First-principles data

- rhombohedral silver indium sulfide (R-3m): DFT (r2SCAN) computed VBM–CBM gap 0.40 eV; vs observed: AgInS2 (chalcopyrite, I-42d): band gap 1.87 eV (300 K)
- AlN (P63/mmc): DD-r2SCANH computed VBM–CBM gap 7.20 eV; vs observed: AlN (P63mc): band gap 6.19 eV (7 K)